With HSEsol, we obtain for rutile-type SiO2 a calculated largest energy gap near the Fermi level of 7.093 eV and a calculated gap between the highest occupied and lowest unoccupied levels of 7.093 eV. In experiments on it, the optical gap is 8.75 eV (single crystal, 290 K, optical absorption threshold).
Calculations on a gallium substitutional on silicon (GaSi) (site 1 of 2) in GeSi5N8 (I-4, No. 82) (1 in every 10 substituted) with PBE+D3(BJ) yield a total magnetic moment per cell of 0.985 Bohr magnetons and a highest spin magnetic moment among all atomic sites of 0.110 Bohr magnetons.
With GGA-PBEsol, we obtain for a sulfur substitutional on chlorine (SCl) in matlockite-type BaFCl (P4/nmm, No. 129) (1 in every 8 substituted) a unit-cell parameter a of 4.366 Å, a c-axis lattice parameter of 7.231 Å, a doped-site bond distance d_avg, averaged over the 9 nearest neighbours of 3.264 Å and a relative change in volume per atom of 0.467 %.
With PBEsol+D3(BJ), we obtain for the (110) surface of zinc-blende CdSe (F-43m) (4.3 Å film) an ionisation energy of 5.76 eV. Measurements on CdSe (phase not stated) find an ionisation energy of 6.62 eV (single crystal, (110) face, 1x1 surface).
Calculations on a (100) slab of Cd4HgTe5 (I-4, No. 82) (15.4 Å slab) with PET-MAD-S 1.6 (machine-learned potential) yield an E_surf of 0.47 J/m^2.
With SevenNet-0+D3(BJ) (machine-learned potential), we obtain for Sb4Se3Te3 (Cm) a formation energy from the elements of -0.21 eV per atom.
With GGA-PBEsol, we obtain for Li2CaSiO4 (I-42m, No. 121) an average volume per atom of 10.2 Å^3/atom. As measured, it has a volume of 10.33 Å³/atom (diffraction).
With PBE+D3(BJ), we obtain for Bi2Sb2Se3Te3 (Cm, No. 8) an average volume per atom of 29.8 Å^3/atom.
Calculations on a (001) slab of face-centered tetragonal In (6.8 Å slab) with GGA-PBEsol yield a calculated bandgap energy of 0.00 eV. Measurements on bulk In (I4/mmm) find a band gap of 0 eV (a metal, no gap).
With optB88-vdW, we obtain for Rb2ZnNiCl6 (P-3m1, No. 164) an average volume per atom of 24.8 Å^3/atom.
Calculations on a neutral arsenic vacancy defect (VAs) (6-fold site) in a sheet of As2Se3 (30-site supercell) with LDA yield an out-of-plane distance between the outermost atoms of 5.502 Å, an average displacement of first-nearest-neighbor atoms away from the defect site of -0.147 Å and a maximum host-atom displacement Δr_max of 0.864 Å.
Calculations on spinel CdIn2O4 with WC yield a calculated bandgap energy of 0.79 eV.
With r²SCAN, we obtain for Sn3SiGe4 (P3m1, No. 156) an average DOS within approximately ±0.4 eV of the Fermi level of 0.060 states/eV per atom.
With r²SCAN, we obtain for a (10-10) slab of ZrN (P6_3/mmc, No. 194) (8.2 Å slab) (remark: doubtful: it includes the strain energy of another functional's geometry) an E_surf of 2.20 J/m^2.
Calculations on a (010) slab of orthorhombic ZnSiN2 (15.8 Å slab) with GGA-PBE yield a mean NN distance of 1.808 Å, a geometric slab thickness excluding atomic radii of 14.67 Å and a minimum interatomic distance of 1.663 Å.
With PBE+D3(BJ), we obtain for a two-dimensional structure of Hg3AsSe3SI (P6_3mc, No. 186) (3L) a directionally averaged hole effective mass (harmonic mean) of 0.485 m_0.
Calculations on Sr substituting for K in KBi2 (I41/amd) (under +3.6% of biaxial strain in the (001) plane, 6.25% Sr) with GGA-PBEsol (remark: doubtful: the k-mesh, or the interpolation on it, may be too coarse) yield a c-axis lattice parameter of 9.065 Å, a doped-site bond distance d_avg, averaged over the 16 nearest neighbours of 3.990 Å and a relative change in volume per atom of 0.712 %.
Calculations on a boron substitutional on silicon (BSi) (site 2 of 3) in Sn2Si3C5 (R3m, No. 160) (1 in every 9 substituted) with AM05 yield a calculated largest energy gap near the Fermi level of 0.842 eV and a calculated gap between the highest occupied and lowest unoccupied levels of 0.000 eV.
Calculations on a two-dimensional structure of TiGaCl6 (R3, No. 146) (layer count 1) with r²SCAN yield a CBM depth below vacuum of 5.42 eV.
Calculations on NaCl-type ScAs with vdW-DF-C09 yield an average DOS within approximately ±0.4 eV of the Fermi level of 0.144 states/eV per atom.
With r²SCAN, we obtain for a (11-20) slab of In2CO (R3m, No. 160) (3.7 Å slab) (remark: doubtful: it includes the strain energy of another functional's geometry) an E_surf of 0.87 J/m^2.
With SCAN, we obtain for a (110) slab of Al3Sb2P (Cmc2_1, No. 36) (12.5 Å slab) (remark: doubtful: it includes the strain energy of another functional's geometry) an E_surf of 0.73 J/m^2.
With GGA-PBE, we obtain for a (010) slab of HfTiO4 (P2_1/m, No. 11) (5.8 Å slab) (remark: doubtful: it includes the strain energy of another functional's geometry) an E_surf of 0.36 J/m^2.
With PBE+D4, we obtain for a two-dimensional structure of Bi2Te3 (R-3m, No. 166) (3L) a calculated Eg^dir of 0.383 eV. In experiments on bulk Bi2Te3 (R-3m), the smallest direct gap is 0.18 eV.
Calculations on a neutral tin vacancy defect (VSn) in La5Sn3 (P6_3/mcm, No. 193) (32-atom cell, La-rich growth conditions) with GGA-PBEsol yield an E_f of 0.99 eV.
With HSE06@PBE, we obtain for a (11-20) slab of Ga2AlP3 (P3m1, No. 156) (7.7 Å slab) a calculated Eg^dir of 2.291 eV.
With HSE06, we obtain for a two-dimensional structure of MgSnIBr5 (remark: doubtful) an ionisation energy of 7.63 eV.
With LDA, we obtain for a (100) film of InBi (about 10 Å thick, with Sb for the outermost Bi) a calculated bandgap energy of 0.00 eV.
With GGA-PBE, we obtain for Ti3MoN2 (Imm2, No. 44) a formation energy from the elements of -1.08 eV per atom.
Calculations on a (001) slab of B20 MnGe (9.4 Å slab) with GGA-PBE yield an average DOS within approximately ±0.2 eV of the Fermi level of 0.682 states/eV per atom, a near-EF spin polarization of -0.09 % and a highest spin magnetic moment among all atomic sites of 3.145 Bohr magnetons.
With PBE+D4, we obtain for a (110) slab of rock-salt NaBr (8.5 Å slab) an ionisation energy of 6.02 eV.
Calculations on Mg2PtAg (P4/mmm, No. 123) with MACE-MPA-0 (machine-learned potential) yield a GH of 33.07 GPa, a VRH-averaged elastic modulus E of 86.96 GPa, a C11 of 103.5 GPa, a C12 of 58.98 GPa, a C13 of 69.76 GPa and a C33 of 101.1 GPa.